First-principles data

According to r²SCAN, tetragonal InSe (I4/mmm) has a mass per unit volume of 4.914 g/cc, a mean nearest-neighbour distance of 2.786 Å, a unit-cell edge length a of 5.102 Å, a lattice parameter c of 10.06 Å and a ⟨d_NN⟩ (Se site, 4-fold coordination) of 2.788 Å. When InSe (rhombohedral, R3m) is measured, the density is 5.53 g/cm³.

At the GGA-PBEsol level, LiCdGaTe3 (Cm) shows a mass per unit volume of 5.147 g/cc, a mean nearest-neighbour distance of 2.649 Å, a unit-cell edge length a of 14.68 Å, a b-axis length of 4.383 Å, a lattice parameter c of 6.355 Å and a conventional-cell β of 115.5 degrees.

According to r²SCAN, trigonal Hg₇PbSSe₇ (P3m1) has a mass per unit volume of 7.544 g/cc, a mean nearest-neighbour distance of 2.669 Å, a unit-cell edge length a of 4.361 Å, a lattice parameter c of 29.36 Å and a ⟨d_NN⟩ (Pb site, 4-fold coordination) of 2.955 Å.

At the GGA-PBEsol level, cubic Fe₂MnSi (Fm3̄m) (+0.75% strain applied along the [001] axis) shows a mass per unit volume of 7.689 g/cc, a mean nearest-neighbour distance of 2.390 Å, a shortest center-to-vertex distance in the Si coordination polyhedron of 2.390 Å, a d_max from Si to its first coordination shell of 2.390 Å and an avg. transverse strain ε_T of -0.360 %.

According to HSE, tetragonal GeLi₂PbS₄ (I4̄2m) has a mass per unit volume of 4.200 g/cc, a mean nearest-neighbour distance of 2.380 Å, a unit-cell edge length a of 6.509 Å, a lattice parameter c of 7.876 Å and an average distance from S to its 3 nearest neighbors of 2.374 Å. In experiments on it, the density is 4.244 g/cm³ (tetragonal, 173 K, calculated from X-ray cell) and a = 6.522, c = 7.76 Å.

At the r²SCAN level, hexagonal CuPtTi (P6̄m2) shows a mass per unit volume of 11.77 g/cc, a mean nearest-neighbour distance of 2.555 Å, a unit-cell edge length a of 4.307 Å, a lattice parameter c of 2.692 Å and a ⟨d_NN⟩ (Ti site, 14-fold coordination) of 2.808 Å.

According to r²SCAN, cubic CCdY₃ (Pm3̄m) has a mass per unit volume of 5.413 g/cc, a mean nearest-neighbour distance of 2.670 Å, a unit-cell edge length a of 4.932 Å and a ⟨d_NN⟩ (Cd site, 12-fold coordination) of 3.488 Å.

At the r²SCAN level, rhombohedral In₄SSb₄Zn (R3m) shows a mass per unit volume of 5.348 g/cc, a mean nearest-neighbour distance of 2.699 Å, a unit-cell edge length a of 4.537 Å, a lattice parameter c of 54.53 Å and a ⟨d_NN⟩ (Sb site, 4-fold coordination) of 2.792 Å.

At the r²SCAN level, hexagonal InTi₂ (P6₃/mmc) shows a mass per unit volume of 6.338 g/cc, a mean nearest-neighbour distance of 2.770 Å, a unit-cell edge length a of 4.732 Å, a lattice parameter c of 5.690 Å and a ⟨d_NN⟩ (In site, 11-fold coordination) of 2.942 Å.

At the GGA-PBEsol level, rhombohedral GeSi₇ (R3m) shows a mass per unit volume of 2.750 g/cc, a mean nearest-neighbour distance of 2.355 Å, a unit-cell edge length a of 3.860 Å, a lattice parameter c of 37.81 Å and a ⟨d_NN⟩ (Ge site, 4-fold coordination) of 2.382 Å.

At the r²SCAN level, cubic AuHf₂Mo (Fm3̄m) shows a mass per unit volume of 14.56 g/cc, a mean nearest-neighbour distance of 2.887 Å, a unit-cell edge length a of 6.668 Å and a ⟨d_NN⟩ (Hf site, 8-fold coordination) of 2.887 Å.

According to r²SCAN, monoclinic As₄O₃Rh₄S (Cm) has a mass per unit volume of 7.504 g/cc, a mean nearest-neighbour distance of 2.034 Å, a unit-cell edge length a of 9.060 Å, a b-axis length of 6.978 Å, a lattice parameter c of 7.115 Å and a conventional-cell β of 128.9 degrees.

At the r²SCAN level, cubic Ag₃Ga (Pm3̄m) shows a mass per unit volume of 9.641 g/cc, a mean nearest-neighbour distance of 2.883 Å, a unit-cell edge length a of 4.077 Å and a ⟨d_NN⟩ (Ga site, 12-fold coordination) of 2.883 Å.

According to r²SCAN, Sc3HfZr2Ni6 (C2/m) has a mass per unit volume of 7.387 g/cc, a unit-cell edge length a of 9.013 Å, a b-axis length of 6.302 Å, a lattice parameter c of 7.114 Å, a conventional-cell β of 109.3 degrees and an average distance from Zr to its 14 nearest neighbors of 2.937 Å.

According to r²SCAN, KNbTe2 (P63/mmc) has a mass per unit volume of 5.668 g/cc, a mean nearest-neighbour distance of 2.987 Å, a unit-cell edge length a of 3.871 Å, a lattice parameter c of 17.49 Å and a ⟨d_NN⟩ (Te site, 3-fold coordination) of 2.832 Å.

According to GGA-PBEsol, triclinic Au₆CuZn₂ (P1̄) has a mass per unit volume of 16.23 g/cc, a mean nearest-neighbour distance of 2.674 Å, a unit-cell edge length a of 4.049 Å, a b-axis length of 6.055 Å, a lattice parameter c of 6.385 Å and an average distance from Cu to its 12 nearest neighbors of 2.741 Å.

At the r²SCAN level, D1a Ni₄W shows a mass per unit volume of 12.24 g/cc, a mean nearest-neighbour distance of 2.509 Å, a unit-cell edge length a of 5.683 Å, a lattice parameter c of 3.515 Å and an average distance from Ni to its 12 nearest neighbors of 2.523 Å. When Ni4W (I4/m) is measured, a = 5.73, c = 3.553 Å (tetragonal b.c., ordered, X-ray diffraction).

At the HSE level, rhombohedral In₂O₆Zn₃ (R3m) shows a mass per unit volume of 6.170 g/cc, a mean nearest-neighbour distance of 2.002 Å, a unit-cell edge length a of 3.408 Å, a lattice parameter c of 41.90 Å and a ⟨d_NN⟩ (Zn site, 4-fold coordination) of 2.024 Å.

According to r²SCAN, HgZn7S7Se (P3m1) has a mass per unit volume of 4.840 g/cc, a mean nearest-neighbour distance of 2.352 Å, a unit-cell edge length a of 3.858 Å, a lattice parameter c of 25.59 Å and a ⟨d_NN⟩ (Hg site, 4-fold coordination) of 2.584 Å.

At the GGA-PBEsol level, tetragonal SbScSe (I4/mmm) shows a mass per unit volume of 6.074 g/cc, a mean nearest-neighbour distance of 2.746 Å, a unit-cell edge length a of 3.996 Å, a lattice parameter c of 16.82 Å and a ⟨d_NN⟩ (Sb site, 4-fold coordination) of 2.826 Å.

According to HSE, monoclinic Mg₄SSeTe₂ (Cm) has a mass per unit volume of 3.336 g/cc, a mean nearest-neighbour distance of 2.574 Å, a unit-cell edge length a of 14.44 Å, a b-axis length of 4.327 Å, a lattice parameter c of 7.498 Å and a conventional-cell β of 100.0 degrees.

At the r²SCAN level, orthorhombic HfO₅Sc₂ (Cmcm) shows a mass per unit volume of 5.396 g/cc, a mean nearest-neighbour distance of 2.038 Å, a unit-cell edge length a of 3.928 Å, a b-axis length of 10.41 Å, a lattice parameter c of 10.49 Å and a ⟨d_NN⟩ (Sc site, 6-fold coordination) of 2.126 Å.

According to GGA-PBEsol, orthorhombic AsCdMn₂N (Cmcm) has a mass per unit volume of 7.612 g/cc, a mean nearest-neighbour distance of 2.041 Å, a unit-cell edge length a of 3.609 Å, a b-axis length of 11.00 Å, a lattice parameter c of 6.842 Å and a ⟨d_NN⟩ (Cd site, 4-fold coordination) of 2.563 Å.

According to r²SCAN, rhombohedral Al₇As₂Sb₅ (R3m) has a mass per unit volume of 4.081 g/cc, a mean nearest-neighbour distance of 2.580 Å, a unit-cell edge length a of 4.269 Å, a lattice parameter c of 73.27 Å and a ⟨d_NN⟩ (Al site, 4-fold coordination) of 2.616 Å.

At the GGA-PBEsol level, monoclinic AuGa (P2₁/m) shows a mass per unit volume of 12.92 g/cc, a mean nearest-neighbour distance of 2.579 Å, a unit-cell edge length a of 3.591 Å, a b-axis length of 3.670 Å, a lattice parameter c of 5.206 Å and a conventional-cell β of 92.39 degrees.

At the GGA-PBEsol level, Na3CuCl4 (I-42m) shows a mass per unit volume of 2.181 g/cc, a mean nearest-neighbour distance of 2.444 Å, a unit-cell edge length a of 6.010 Å, a lattice parameter c of 11.56 Å and a ⟨d_NN⟩ (Na site, 4-fold coordination) of 2.668 Å.

At the r²SCAN level, Al5AsSb4 (I-4m2) shows a mass per unit volume of 4.114 g/cc, a mean nearest-neighbour distance of 2.622 Å, a unit-cell edge length a of 4.305 Å and a ⟨d_NN⟩ (Al site, 4-fold coordination) of 2.635 Å.

At the r²SCAN level, rhombohedral Br₆NiPd (R3̄) (remark: not the ground state) shows a mass per unit volume of 5.372 g/cc, a mean nearest-neighbour distance of 2.522 Å, a unit-cell edge length a of 6.347 Å, a lattice parameter c of 17.13 Å and a ⟨d_NN⟩ (Br site, 2-fold coordination) of 2.525 Å.

According to GGA-PBEsol, trigonal N₄RuW₃ (P3m1) has a mass per unit volume of 12.90 g/cc, a mean nearest-neighbour distance of 1.990 Å, a unit-cell edge length a of 2.882 Å, a lattice parameter c of 12.68 Å and a ⟨d_NN⟩ (Ru site, 4-fold coordination) of 1.980 Å.

At the HSE level, triclinic AlGaOS₃Zn (P1) shows a mass per unit volume of 3.436 g/cc, a mean nearest-neighbour distance of 2.036 Å, a unit-cell edge length a of 5.129 Å, a b-axis length of 5.201 Å, a lattice parameter c of 6.066 Å and an average distance from S to its 3 nearest neighbors of 2.298 Å.

At the r²SCAN level, monoclinic AgCuSe₄Y₂ (Cm) shows a mass per unit volume of 5.580 g/cc, a mean nearest-neighbour distance of 2.619 Å, a unit-cell edge length a of 15.07 Å, a b-axis length of 4.140 Å, a lattice parameter c of 7.166 Å and a conventional-cell β of 117.7 degrees.

According to r²SCAN, orthorhombic Ba₃MgO₄ (Cmmm) has a mass per unit volume of 5.536 g/cc, a mean nearest-neighbour distance of 2.396 Å, a unit-cell edge length a of 7.474 Å, a b-axis length of 10.34 Å, a lattice parameter c of 3.886 Å and a ⟨d_NN⟩ (Mg site, 6-fold coordination) of 2.517 Å.